Simulation summary

When Al3InP3As [Pmm2] (+0.75% biaxial strain parallel to (001)) is calculated with hybrid DFT (HSE06), the theoretical minimum vertical band gap is 2.224 eV.
When Au2ZnSiS4 [I-4] is calculated with GW (G0W0 from r2SCAN), the theoretical minimum vertical band gap is 1.603 eV.
We ran optB88-vdW on TiZr2HfO8 [P-42m] (+1% biaxial strain parallel to (100)) and found that its theoretical minimum vertical band gap is 3.377 eV.
We ran DFT (r2SCAN) on Mg2Hg2Se3Te [R3m] (+2% biaxial strain in the (11-20) plane, other dimensions held) and found that its theoretical minimum vertical band gap is 0.279 eV.
We ran hybrid DFT (HSE06) on α-copper indium diselenide (+2.4% biaxial strain parallel to (110)) and found that its theoretical minimum vertical band gap is 0.695 eV, its energy relative to the unstrained structure is 9.247 meV/atom and its average in-plane stress (σ_xx + σ_yy)/2 (tensile > 0) is 2.483 GPa. As measured, unstrained CuInSe2 (chalcopyrite, I-42d) has a band gap of 1.04 eV.
When zincblende boron phosphide [F-43m] (under uniaxial strain of -1.6% in the [001] direction) is calculated with DFT (r2SCAN), the theoretical minimum vertical band gap is 3.412 eV. In experiments on BP (F-43m), the smallest direct gap is 4.25 eV (film, photo- and electroreflectance).
We ran DFT (PBEsol) on BeCN2 [I-4m2] (+1.5% biaxial strain parallel to (001)) and found that its theoretical minimum vertical band gap is 4.141 eV.
When palmierite-type Nb2Ba3O8 [R-3m] is calculated with hybrid DFT (HSE06), the theoretical minimum vertical band gap is 6.239 eV.
We ran DSH on Hf2N2S [Immm] and found that its theoretical minimum vertical band gap is 3.426 eV.
We ran hybrid DFT (HSE06) on ReK2RbO4 [I-4] (P = 10 GPa) and found that its theoretical minimum vertical band gap is 3.759 eV.
When Hg2Cd4Se2TeS3 [C2] (P = 4 GPa) is calculated with DSH+SOC, the theoretical minimum vertical band gap is 1.358 eV.
When Al2GaN3 [C222] is calculated with DFT (PBEsol), the theoretical minimum vertical band gap is 3.199 eV. When Al2GaN3 (alloy, P63mc) is measured, the band gap is 4.87 eV (film, optical transmittance and reflectance).
We ran hybrid DFT (HSE06) on SiGe [Pmma] (P = 3 GPa) and found that its theoretical minimum vertical band gap is 1.144 eV.
We ran evGW0@r2SCAN on NaIrS2 [P-3m1] and found that its theoretical minimum vertical band gap is 2.240 eV.
When GaB3PAs3 [Cm] is calculated with r2SCANh, the theoretical minimum vertical band gap is 1.274 eV.
We ran hybrid DFT (HSE06) on Ga2Al2SbAs3 [Pmm2] (under biaxial strain of +1.5% in the (001) plane, other dimensions fixed) and found that its theoretical minimum vertical band gap is 1.213 eV, its energy relative to the unstrained structure is 5.193 meV/atom and its average in-plane stress (σ_xx + σ_yy)/2 (tensile > 0) is 2.200 GPa.
When post-perovskite calcium stannate is calculated with hybrid DFT (HSE06), the theoretical minimum vertical band gap is 4.328 eV.
When TlCaSbBr2Cl4 [C2] (under uniaxial strain of +1.5% in the [001] direction) is calculated with hybrid DFT (HSE06), the theoretical minimum vertical band gap is 3.918 eV.
When GaNaSe2O8 [C2/m] (in the AgGaSe2O8 lattice) is calculated with HSE12s, the theoretical minimum vertical band gap is 5.809 eV.
We ran B3PW91 on PdP2 (palladium diphosphide) [C2/c] (under uniaxial strain of -2.4% in the [001] direction) and found that its theoretical minimum vertical band gap is 1.915 eV.
When MgGeP2 (magnesium germanium phosphide) [P-4m2] is calculated with DFT-LDA (remark: doubtful: the gap is so narrow that the bands may be crossed or inverted), the theoretical minimum vertical band gap is 0.118 eV. In experiments on MgGeP2 (sphalerite, F-43m), the band gap is 2.0 eV.
When SnCu2S2Se [Cmc2_1] is calculated with hybrid DFT (HSE06), the theoretical minimum vertical band gap is 0.610 eV.
We ran hybrid DFT (HSE06) on Mg4PbSeTe4 [I4/mmm] (P = 4 GPa) and found that its theoretical minimum vertical band gap is 1.377 eV.
When Mg3HgS2Se2 [R3m] is calculated with GW (G0W0 from HSE06), the theoretical minimum vertical band gap is 2.606 eV.
We ran HSE06+D3(BJ) on SiTe2 (silicon ditelluride) [Ibam] (under biaxial strain of +1.5% in the (001) plane, other dimensions fixed) and found that its theoretical minimum vertical band gap is 0.722 eV, its energy relative to the unstrained structure is 1.488 meV/atom and its average in-plane stress (σ_xx + σ_yy)/2 (tensile > 0) is 0.479 GPa.
When AlGa2In2P5 [R3m] is calculated with hybrid DFT (HSE06), the theoretical minimum vertical band gap is 1.762 eV.
When InAlGa2As3Sb [Cm] (+1% biaxial strain parallel to (100)) is calculated with DFT-LDA (remark: doubtful: the gap is so narrow that the bands may be crossed or inverted), the theoretical minimum vertical band gap is 0.070 eV.
We ran hybrid DFT (HSE06) on zircon-type hafnium silicate (+1% biaxial strain parallel to (110)) and found that its theoretical minimum vertical band gap is 7.580 eV, its energy relative to the unstrained structure is 2.354 meV/atom and its average in-plane stress (σ_xx + σ_yy)/2 (tensile > 0) is 3.475 GPa.
We ran PBEsol+D3(BJ)+SOC on CsRbTe [P4/nmm] and found that its theoretical minimum vertical band gap is 1.284 eV.
When CsCu2Cl2I [P21/m] is calculated with DFT (r2SCAN), the theoretical minimum vertical band gap is 2.470 eV.
When Mg3Sb2O8 [R-3m] is calculated with hybrid DFT (HSE06), the theoretical minimum vertical band gap is 3.217 eV.
When ZnRb2O2 [I4/mmm] is calculated with hybrid DFT (HSE06), the theoretical minimum vertical band gap is 3.358 eV.